Crystal & Space group & System & measured & Functional & Remark & Result \\
\hline
ZnTe & - & thin (10-10)-oriented layer, ~11 Å thick, outermost Te replaced by S & - & PBE & - & average nearest-neighbour interatomic distance 2.488 Å; thickness d from the bottommost to the topmost atom 8.149 Å; distance from a substituent to the closest unsubstituted atom of the slab 2.247 Å \\
Ge2Si3 & C2/m & (110) surface, 7.7 Å film, hydrogen-capped & - & PBE & - & E_vac − E_CBM 3.3 eV \\
NiO & No. 166 & - & ordered moment 1.94 μB (for Ni, 2 K, neutron powder diffraction) & rSCAN & - & highest spin magnetic moment among all atomic sites 1.535 Bohr magnetons \\
rock-salt CdS & No. 225 & (001) surface, thickness t = 10.8 Å & - & PBE & doubtful: it includes the strain energy of another functional's geometry & surface energy per unit area 0.2 J/m2 \\
Mn3Sn & No. 194 & (0001) surface, thickness t = 6.5 Å & - & PBE & - & spin polarization near the Fermi level -10.47 %; highest spin magnetic moment among all atomic sites 2.536 Bohr magnetons \\
Na4Li2MnCl8 & No. 139 & - & - & HSEsol & - & net magnetic moment of the simulation cell (spin only) 10 Bohr magnetons; highest spin magnetic moment among all atomic sites 4.499 Bohr magnetons \\
ordered GaAs0.6Sb0.4 & No. 8 & neutral As vacancy (site 1 of 3), 30-atom supercell & - & r2SCAN & - & calculated energy gap between occupied and unoccupied states 0.000 eV \\
KNa2BN2 & No. 139 & Cu atom occupying a Na lattice site, 1 in every 10 substituted & - & r2SCAN & - & unit cell dimension c 10.18 Å; mean dopant-site bond length (CN = 4) 2.210 Å; volume change per atom 0.859 % \\
HfTiSiGe & No. 1 & neutral Ge vacancy (next to 3 Hf, 2 Si and 4 Ti), 32-atom supercell & - & PBE & - & mean density of states in a window of roughly ±0.4 eV centred on EF 0.495 states/eV per atom \\
LuZrSb & I4/mmm & - & - & PBE & - & mean density of states in a window of roughly ±0.2 eV centred on EF 0.946 states/eV per atom \\
LiAg2 & No. 164 & - & - & PBEsol & - & mean atomic volume 16 Å³ per atom \\
Heusler TiFe2Sn & Fm-3m & (110) surface, 4.2 Å film & - & LDA & - & work function Φ 4.3 eV \\
C15 ZrFe2 & - & - & ordered moment 2.11 μB (single crystal, for Fe, 4.2 K, polarized and unpolarized neutron diffraction) & optB88-vdW & - & mean density of states in a window of roughly ±0.4 eV centred on EF 1.034 states/eV per atom; spin polarization near the Fermi level -17.15 %; highest spin magnetic moment among all atomic sites 1.640 Bohr magnetons \\
SnGe2SeTe2 & No. 156 & - & - & r2SCAN & - & a 4.197 Å; unit cell dimension c 11.09 Å; calculated density 5.875 g/cc; average nearest-neighbour interatomic distance 2.821 Å; shortest nearest-neighbor distance 2.814 Å \\
RhTe2 & No. 58 & (100) surface, thickness t = 5.4 Å & - & revPBE & doubtful: it includes the strain energy of another functional's geometry & surface energy per unit area 0.8 J/m2 \\
CoMn & No. 221 & (110) surface, thickness t = 9.9 Å & - & PBE & - & work function Φ 4.7 eV \\
Ca2PdCd & - & thin (010)-oriented layer, thickness ≈ 8 Å, indices referred to the ordered cell & - & PBE & - & mean density of states in a window of roughly ±0.2 eV centred on EF 0.594 states/eV per atom \\
CaZrBi2 & No. 166 & (11-20) surface, thickness t = 8.6 Å & - & PBE & - & surface energy per unit area 0.7 J/m2 \\
PtAsCu6 & Fm-3m & Cd substituting for Pt, 1 in 4 & - & PBE & doubtful & energy of substitution 1.2 eV \\
PdCoIr2Si8 & Cmmm & Cu substituting for Ir, 1 in 4 & - & PET-OMat-S (machine-learned potential) & - & energy of substitution 1.9 eV \\
Ni2GaAs & No. 31 & (100) surface, thickness t = 6.9 Å & - & PBEsol & - & mean density of states in a window of roughly ±0.2 eV centred on EF 0.547 states/eV per atom \\
Pt2CuAl & No. 123 & - & - & PBEsol & - & mean density of states in a window of roughly ±0.4 eV centred on EF 0.218 states/eV per atom \\
In3Se2S & Cm & sheet, 1 layer & - & PET-OMat-S+D3(BJ) (machine-learned potential) & - & cleavage energy Ecl 0.3 J/m2 \\
PdBr2 & No. 166 & nanosheet, 1-layer & - & LDA & - & work function Φ 5.7 eV \\
rutile MgF2 & P42/mnm & - & band gap 12.4 eV (reflectance) & PBE0 & - & calculated bandgap energy 10.1 eV \\
Cu2AlSn & P-6m2 & neutral Cu-on-Sn antisite, 32-atom cell & - & PBEsol & - & mean density of states in a window of roughly ±0.4 eV centred on EF 0.372 states/eV per atom \\
ordered Cd0.5Zn0.5O & No. 156 & (11-20) surface, thickness t = 6.8 Å & - & HSE03 & - & calculated minimum direct band gap 2.074 eV \\
YScInN3 & No. 44 & (010) surface, thickness t = 9.4 Å & - & HSE06 & - & calculated bandgap energy 2.3 eV \\
MoRu & No. 221 & (110) surface, thickness t = 13.2 Å & - & r²SCAN+D3(BJ)-ATM & doubtful: the cells may differ in a second way, such as a distortion that only some of them made, so their differences needn't come from the stated change & surface energy per unit area 1.9 J/m2 \\
AlBN2 & No. 156 & (11-20) surface, thickness t = 7.1 Å & - & PBEsol & - & calculated bandgap energy 2.5 eV \\
A15 V3Sn & - & Pb atom occupying a Sn lattice site, 12.5% Pb doping & - & LDA (VWN) & doubtful & mean density of states in a window of roughly ±0.4 eV centred on EF 1.230 states/eV per atom \\
Sn2Ge2SeS7 & - & nanosheet & - & PBEsol & doubtful & ionisation energy 6.4 eV \\